Simulation summary

With r2SCAN+rVV10, we obtain for a neutral Br vacancy in CaInClBr2 (space group Cmcm) (30-atom cell) a mean outward shift of the defect site's first shell of neighbours of 0.054 Å and a largest shift of a host atom of 0.637 Å. Calculations on a Ni atom occupying a Pd lattice site in B2 AlPd (space group Pm$\bar{3}$m, cubic) (1 out of 16) with MACE-MPA-0 (machine-learned potential) yield a substitution energy of 0.58 eV. With DFT (PBEsol), we obtain for a Ni atom occupying a Pd lattice site in Pd$_2$B (space group Pnnm, orthorhombic) (doped with 25% nickel) a density of states within about 0.4 eV of the Fermi level of 0.297 states/eV per atom. With MACE-MPA-0 (machine-learned potential), we obtain for a Sb atom occupying a Te lattice site (4-fold site) in Tl$_2$Te$_3$ (space group C2/m, monoclinic) (1 out of 18) a substitution energy of 0.08 eV. With DFT-LDA, we obtain for a (110)-oriented slab of V$_5$Ti (around 14 Å thick, {211} surface in the parent cubic setting) a calculated band gap of 0.00 eV. Calculations on In3AsS2 (space group Immm) with PET-MAD-S 1.6 (machine-learned potential) yield a lowest optical phonon at the zone centre (negative if imaginary) of 34.14 cm⁻¹. Calculations on a Mn atom occupying a Si lattice site in FeSi$_2$ (space group P4/mmm, tetragonal) (1 out of 16) with AM05 yield a density of states within about 0.4 eV of the Fermi level of 0.413 states/eV per atom, a spin polarisation near the Fermi level of 7.68 %, a net spin moment of the cell of 4.055 μB and a largest spin moment on one atom of 3.071 μB. Calculations on a two-dimensional crystal of Pt$_3$VS$_2$Se$_6$ with mBEEF yield a largest spin moment on one atom of 1.478 μB. With HSE12s, we obtain for a Nb atom occupying a Hf lattice site (8-fold site) in Sn$_3$Hf$_5$ (space group P6$_3$/mcm, hexagonal) (1 out of 20) a density of states within about 0.4 eV of the Fermi level of 0.465 states/eV per atom. When PtO2 (P-3m1) is measured, the band gap is 1.3 eV (film, optical). With r2SCAN meta-GGA, we obtain for the (110) surface of β-PtO2 (space group Pnnm) (9.5 Å film) a calculated band gap of 0.00 eV. With OFR2, we obtain for a neutral La antisite on the Au site in Ga$_2$AuLa (space group R$\bar{3}$m, rhombohedral) (cell size N$_{atoms}$ = 32) a density of states within about 0.4 eV of the Fermi level of 0.464 states/eV per atom. Calculations on a two-dimensional crystal of TaScO$_4$ (space group P2/m, monoclinic) (number of layers: 1) with HISS+SOC yield an electron affinity of 3.87 eV.